r2SCAN+rVV10 predicts that SiAsSe [P1̄] has a calculated least direct gap of 1.76 eV. r2SCAN+rVV10 predicts that lithium vanadium selenide (Li₃VSe₄) [P4̄3m] has a calculated least direct gap of 1.95 eV. HSE predicts that Ca2CdP2 [Cmc21] has a calculated least direct gap of 2.03 eV, a calculated band gap with spin-orbit coupling of 2.02 eV, a density of 3.54 g/cm³ and an energy above competing phases of -43 meV/atom. Experiment gives it an optical gap of 1.98 eV (at an unstated temperature, by optical measurements). HSE predicts that Mg2Co3AlS8 [R-3m] has a calculated least direct gap of 2.54 eV. HSE gives SrZrF6 [Cmme] a calculated least direct gap of 8.73 eV. HSE gives cesium erbium fluoride (Cs₃ErF₆) [C2/m] (remark: 4f levels left out) a calculated least direct gap of 8.34 eV and a calculated band gap with spin-orbit coupling of 8.24 eV. HSE predicts that rubidium silver chromium chloride (Rb₂AgCrCl₆) [P3̄m1] has a calculated least direct gap of 3.28 eV. HSE predicts that TlSc(SO₄)₂ [P3̄m1] has a calculated least direct gap of 6.21 eV. r²SCAN predicts that ZnSnSbAs [Cc] has a calculated least direct gap of 0.13 eV and a calculated band gap with spin-orbit coupling of 0.00 eV. HSE gives barium zinc oxide (Ba₂ZnO₃) [C2/c] a calculated least direct gap of 4.44 eV, a density of 6.15 g/cm³ and an energy above competing phases of -18 meV/atom. r2SCAN+U predicts that AlWO4 [C2/m] has a calculated least direct gap of 2.10 eV. HSE predicts that SmP₃O₉ [C222₁] (remark: 4f levels left out) has a calculated least direct gap of 7.57 eV. HSE predicts that magnesium cadmium selenide (MgCd₂Se₃) [Imm2] has a calculated least direct gap of 2.17 eV. HSE gives RbK2TbV2O8 [P-3m1] (remark: 4f levels left out) a calculated least direct gap of 5.09 eV. HSE predicts that MgB₂C₂ [Pnnm] has a calculated least direct gap of 2.61 eV. HSE predicts that dysprosium magnesium titanium oxide (Dy₂MgTiO₆) [P2₁/c] (remark: 4f levels left out) has a calculated least direct gap of 5.15 eV. r2SCAN+U gives Ni₂SiO₄ [Fd3̄m] a calculated least direct gap of 3.71 eV. HSEsol predicts that NaMgPS₄ [I4̄] has a calculated least direct gap of 4.09 eV, a density of 1.94 g/cm³ and an energy above competing phases of 56 meV/atom. HSE predicts that BaSiO₃ [R3̄m] has a calculated least direct gap of 5.59 eV and a calculated band gap with spin-orbit coupling of 5.32 eV. HSE gives Cd2Mn3O8 [C2/m] a calculated least direct gap of 3.28 eV. HSE gives terbium tin sulfide (Tb₂SnS₅) [Pbam] (remark: 4f levels left out) a calculated least direct gap of 0.98 eV. HSE gives scheelite ZrGeO₄ a calculated least direct gap of 5.96 eV and a calculated band gap with spin-orbit coupling of 5.80 eV. HSE gives Hg3P8 [P-3m1] a calculated least direct gap of 1.49 eV. r2SCAN+rVV10 gives yttrium scandium selenide (YScSe₃) [Pnma] a calculated least direct gap of 1.76 eV. HSE gives AgSbTeO6 [P-31c] a calculated least direct gap of 1.92 eV. HSE gives ZnGa3ON3 [P1] a calculated least direct gap of 2.61 eV and a calculated band gap with spin-orbit coupling of 2.61 eV. HSE predicts that La₂B₄O₉ [P1̄] has a calculated least direct gap of 6.92 eV, a calculated band gap with spin-orbit coupling of 6.91 eV, a density of 5.00 g/cm³ and an energy above competing phases of 5 meV/atom. HSE gives cesium cadmium telluride (Cs₂Cd₃Te₄) [Ibam] a calculated least direct gap of 2.49 eV and a calculated band gap with spin-orbit coupling of 2.24 eV. When it is measured, the band gap is 2.45 eV (direct) and the band gap is 2.45 eV (single crystal, direct, undoped). HSE gives Sr3P14 [P21/c] a calculated least direct gap of 2.58 eV. r2SCANh predicts that GeV₃O₉ [P4/ncc] has a calculated least direct gap of 2.16 eV, a density of 3.38 g/cm³ and an energy above competing phases of 30 meV/atom. HSE gives Mg2MnF6 [P-31m] a calculated least direct gap of 6.15 eV. HSE gives AgPN₂ [I4̄2d] a calculated least direct gap of 4.20 eV.